First-principles data

Task: estimate the DFT (r2SCAN) result for the (0001) surface of CrRh2 (P63/mmc).
Answer: surface energy σ 1.6 J/m²

Task: estimate the a learned potential, on slabs that it relaxed and DFT didn't result for trigonal La<sub>4</sub>O (#156) (face: (0 0 1)).
Answer: Wulff-averaged surface energy from slabs optimized by a machine learning interatomic potential without DFT relaxation 0.94 J/m², fractional contribution of the dominant facet family to the Wulff surface area, using MLFF-relaxed rather than DFT-relaxed slabs 28 %, flatness of the equilibrium crystal shape from slabs relaxed with a machine-learning potential rather than DFT 1.01, equilibrium crystal shape (ECS) elongation from MLFF-relaxed slabs without DFT relaxation 1, ECS sphericity from MLFF-relaxed slabs without DFT relaxation 0.95 and proportion of the equilibrium habit covered by {001} faces, based on MLP-relaxed slabs without DFT re-relaxation 13 %

Task: estimate the DFT (r2SCAN) result for Gd2Ge2O7 (P41212).
Answer: shear modulus of elasticity 54 GPa and Young's modulus of elasticity 144 GPa

Task: estimate the DFT (r2SCAN) result for hexagonal BaZnSi (#187).
Answer: E<sub>form</sub> -0.5 eV/atom

Task: estimate the r²SCAN+rVV10 result for monoclinic Ti<sub>4</sub>WO<sub>11</sub> (#11).
Answer: shear modulus of elasticity 63 GPa and Young's modulus of elasticity 162 GPa

Task: estimate the DFT (r2SCAN) result for LiSr4CuSe2F6 (P-4m2).
Answer: E<sub>form</sub> -3.2 eV/atom

Task: estimate the r²SCAN+U result for triclinic Li<sub>15</sub>CuNi<sub>4</sub>(PO<sub>4</sub>)<sub>8</sub> (#1).
Answer: calculated band-gap energy 1.4 eV

Task: estimate the r²SCAN+rVV10 result for the (100) surface of Sr2CaMoO6 (P21/c).
Answer: surface energy σ 1.2 J/m²

Q: What does DFT (r2SCAN) give for MnAs2 (Pnnm)?
A: The E<sub>form</sub> is -0.3 eV/atom.

Task: estimate the r²SCAN+U+rVV10 result for the (001) surface plane of monoclinic TaMo<sub>2</sub>O<sub>8</sub> (#8) (remark: may be polar).
Answer: surface energy σ 0.5 J/m²

Task: estimate the r²SCAN+rVV10 result for trigonal CaHgSn<sub>2</sub>N<sub>2</sub> (#164).
Answer: density 7.12 g/cm^3 and cohesive energy E<sub>c</sub> 3.62 eV/atom

Task: estimate the DFT (r2SCAN) result for Cu11MnAs4S13 (I-4).
Answer: cell volume per atom 18 Å³/atom

Task: estimate the DFT (r2SCAN) result for rhombohedral MgZn<sub>2</sub>WO<sub>6</sub> (#146).
Answer: magnetization M 0.0 μB per atom

Task: estimate the G0W0 with spin-orbit coupling result for monoclinic lanthanum metaborate (#15).
Answer: calculated band-gap energy 8.8 eV

Task: estimate the DFT (r2SCAN) result for La3SnN (R-3m).
Answer: mean surface energy of the equilibrium morphology 0.83 J/m², percentage area of the main crystallographic form in the equilibrium habit 30 %, flatness of the equilibrium crystal habit 1, elongation of the equilibrium crystal habit 1.19, sphericity of the equilibrium crystal shape 0.95 and energy of formation for a particle 5 nanometres in size -0.945 eV/atom

Q: What does DFT (r2SCAN) give for the (0001) surface of Ba13W10O39 (R-3m) (remark: on the second side of (0001), next to Ba and O)?
A: The r²SCAN barrier height E<sub>b</sub> for dissociative chemisorption of gaseous H<sub>2</sub> is 2.27 eV and the r2SCAN saddle-point energy for H<sub>2</sub> dissociation is 2.27 eV.

Task: estimate the DFT (r2SCAN) result for orthorhombic CuPS (#62).
Answer: bulk modulus B 88 GPa

Q: What does r²SCAN+rVV10 give for the (10-12) surface plane of trigonal Zr<sub>2</sub>TiC<sub>2</sub> (#164)?
A: The vacuum work function is 3.6 eV.

Task: estimate the r²SCAN+rVV10 result for the (10-10) surface of LaO (P-3m1).
Answer: vacuum work function 2.7 eV

Task: estimate the RPA, on RPBE's structures result for the (110) surface plane of B2 lithium auride (sites: 1) (remark: relaxed again to a volume 8% larger than its try's).
Answer: H adsorption energy (RPA) -0.03 eV, S adsorption energy (RPA) -1.18 eV and E<sub>ads</sub>(H) − E<sub>ads</sub>(S) (RPA) 1.15 eV

Task: estimate the DFT (r2SCAN) result for the (01-15) surface plane of rhombohedral Ti<sub>2</sub>BN (#166).
Answer: surface energy σ 2.6 J/m²

Q: What does DFT (r2SCAN) give for the (102) surface plane of monoclinic GaAlGeO<sub>5</sub> (#14)?
A: The VBM depth below vacuum is 7.3 eV.

Q: What does hybrid DFT (HSE06) give for monoclinic TaMoO<sub>4</sub> (#13)?
A: The E<sub>form</sub> is -2.4 eV/atom.

Q: What does DFT (r2SCAN) give for the (112) surface plane of orthorhombic TiMnCo (#74)?
A: The surface energy σ is 2.4 J/m².

Q: What does hybrid DFT (HSE06) give for tetragonal magnesium indium sulfide (#121)?
A: The cell volume per atom is 26 Å³/atom.
As measured, MgIn2S4 (Fd-3m) has a volume of 21.80 Å³/atom (diffraction).

Task: estimate the an optimally tuned hybrid (PBE-based, with a spin-orbit correction) result for tetragonal Li<sub>2</sub>InGaTe<sub>4</sub> (#82).
Answer: min. direct gap minus E<sub>g</sub> (optimally tuned hybrid DFT) 0.00 eV

Task: estimate the DFT (r2SCAN) result for the (001) surface of CaRh2Ga2 (I4/mmm).
Answer: surface energy σ 1.1 J/m²

Q: What does DFT (r2SCAN) give for the (110) surface plane of orthorhombic Sc<sub>3</sub>BO<sub>6</sub> (#62)?
A: The surface energy σ is 1.4 J/m².

Q: What does r²SCAN+rVV10 give for the (01-1) surface plane of triclinic TlBi<sub>15</sub>O<sub>8</sub>F<sub>32</sub> (#1)?
A: The surface energy σ is 0.6 J/m².

Q: What does r²SCAN+rVV10 give for the (103) surface plane of tetragonal Pd<sub>2</sub>CuAg (#123)?
A: The vacuum work function is 4.9 eV.

Task: estimate the r²SCAN+rVV10 result for tetragonal AcBiO<sub>2</sub>Te (#107).
Answer: density 8.93 g/cm^3 and cohesive energy E<sub>c</sub> 5.03 eV/atom

Q: What does r²SCAN+rVV10 give for K5GdO4 (Pmmn)?
A: The cell volume per atom is 22 Å³/atom.